Computed values

## MgInAlO4 [R3m, no. 160], +1% uniaxial strain along [0001]
PBEsol0 results
theoretical lowest direct bandgap: 5.110 eV

## RuAl7 [Fmmm, no. 69]
DFT (LDA) results
cell volume per atom: 14.7 A^3/atom

## Ca2Os2Ge2C [C2/m, no. 12]
DFT (LDA) results
DOS within ~0.2 eV of EF: 0.347 states/eV per atom

## AuMgBi [F-43m, no. 216], at 3 GPa
HSE03 results
theoretical band gap: 0.00 eV

## InB4N5 [I-4m2, no. 119]
DFT-PBEsol results
minimum optical phonon frequency ω_min at the Γ point (imaginary modes negative): 130.1 cm^-1
average high-frequency dielectric constant: 6.280
direction-averaged n(0): 2.506

## W3MoS4Te4 [P3m1], -3% biaxial strain in the (0001) plane
PET-OMAD-S+D3(BJ) (machine-learned potential) results
minimum optical phonon frequency ω_min at the Γ point (imaginary modes negative): 20.92 cm^-1

## MgZn5S2Se2Te2 [C2, no. 5]
DFT-PBEsol results
remark: doubtful
average high-frequency dielectric constant: 7.170
direction-averaged n(0): 2.678

## AuAgO2 [Pmna, no. 53]
DFT-HSE06 results
theoretical lowest direct bandgap: 2.068 eV

## CdZnSSe [P-6m2]
DFT-r2SCAN results
remark: without LO-TO splitting
highest optical phonon frequency at Γ: 263 cm^-1

## BaNb2O6 [C2/m, no. 12]
DFT-HSE06 results
theoretical lowest direct bandgap: 5.215 eV
measured: BaNb2O6 (C2221): band gap = 3.84 eV (powder, diffuse reflectance)

## W2V2CN3 [Cmmm]
DFT-PBEsol results
remark: without LO-TO splitting
highest optical phonon frequency at Γ: 776 cm^-1

## zircon-type HfSiO4, -1% biaxial strain in the (110) plane
TASK results
theoretical lowest direct bandgap: 7.197 eV

## K3AgTe [P63/m]
optB88-vdW results
remark: doubtful: it includes the strain energy of another functional's geometry
enthalpy of formation: -0.66 eV per atom

## La2FeZnO6 [R-3], at 20 GPa
DFT-HSE06 results
remark: doubtful
theoretical band gap: 3.04 eV

## B6P2AsSb3 [P3m1, no. 156], -2.4% biaxial strain in the (10-10) plane
HISS results
theoretical band gap: 0.48 eV

## Mg4Te3Se [Amm2]
BEEF-vdW results
cell volume per atom: 34.2 A^3/atom